Computed values

Formula  Symmetry  System  Functional  Calculated bandgap [eV]  measured
ScTe  P6_3/mmc  +1.5% (10-10) biaxial strain, out-of-plane dimension fixed  HSE06 hybrid DFT  0.00  -
PdRb2F3Cl  Amm2  -  DD-r2SCANH  6.18  -
Ba2TeSeS2  Pm  -  HSE06+D3(BJ)  1.02  -
B4SbAs3  P-43m  -  r2SCAN meta-GGA  1.17  -
RhAgRb2Cl6  Fm-3m  -  SCAN  1.21  -
Ga3Se2S  P3m1  at 2 GPa  HSE06+D3  1.78  -
Fe2CuAgO4  P-6m2  -  HSE06 hybrid DFT  1.62  -
C31H19N3  Cc  -  RS-DDH  4.18  -
SnPt8  I4/mmm  +1.6% (110) biaxial strain, out-of-plane dimension fixed  DFT (PBEsol)  0.00  -
In2PdF5  P4/mmm  (001) in-plane biaxial strain of -1%  PBEsol+DMFT  0.00  -
AuNaS2  Cmcm  -  PBE0  2.08  -
SeO3  P6_322  -  DFT (PBEsol)  0.00  -
Zn2CuAu  Pmmn  (001) in-plane biaxial strain of -2.4%  DFT-LDA  0.00  -
Mg6FeGe2  P-62m  -  DFT (PBEsol)  0.00  -
HgZnSSe  P3m1  (10-10) in-plane biaxial strain of -4.5%  GW (G₀W₀@r2SCAN)  1.13  -
MgPb4S2Se3  R3m  -  HSE06 hybrid DFT  1.33  -
wurtzite MgTe  P6_3mc  uniaxial strain ∥ [11-20]: -3%  HSE06 hybrid DFT  3.21  unstrained MgTe (β, wurtzite, P63mc): band gap = 3.49 eV (direct)
wurtzite CdTe  P63mc  +4.5% shear strain between [0001] and [11-20]  HSE06 hybrid DFT  1.47  CdTe (P63mc): band gap = 1.47 eV (film, UV-Vis absorption)
Ti2NbSSe5  P3m1  -  vdW-DF-cx  0.00  -
AlGa6Mg  P4/mmm  under 7.5 GPa pressure  HSEsol  0.00  -
C8H4Cr2O8P2  Cmce  -  HSE06 hybrid DFT  3.14  -
AuCr2Se4  Fd-3m  -  HSE03  0.00  -
RuN3O3Br  P6_3mc  -  HISS  2.53  -
C4H10Se  P2_1  under 4 GPa pressure  optB88-vdW  3.22  -